Computed values

- Mn4AsCl5 in P2/m: r²SCAN+U+rVV10 net magnetization 0.00 Bohr magnetons per atom
- hexagonal Gd₂CuBi₂ in No. 186: r2SCAN (remark: the magnetic order is undecided) maximum local magnetic moment 7.17 μ_B, μ_0M_s 1.26 T, magnitude of the spin polarisation P at the Fermi energy 19 %, FM stabilisation energy against the most favourable competing order 0.0 meV per magnetic atom
- triclinic NbCl₅ in No. 2, gap: HSE06, wavelength: 589, thickness: 500: r²SCAN+rVV10 with independent particles and HSE06's gap electronic contribution to the relative permittivity at the independent-particle level 4.50
- cubic TiSb in No. 198: PBEsol formation energy per atom -0.57 eV/atom [lab value: TiSb (P63/mmc): formation enthalpy = -126.6 kJ/mol (powder, 298 K, high-temperature direct synthesis calorimetry)]
- triclinic Cs₃As₁₁ in No. 1, no spin: r²SCAN+rVV10 volume per atom 34.4 Å^3/atom [lab value: Cs3As11 (C2/c): volume = 34.78 Å³/atom (diffraction)]
- hexagonal LaRh₃Ge₂ in No. 191: r2SCAN net magnetization 0.00 Bohr magnetons per atom
- tetragonal SrRh₂B₂ in No. 139: r2SCAN formation energy per atom -0.61 eV/atom
- hexagonal LiScTl in No. 194: r2SCAN formation energy per atom -0.31 eV/atom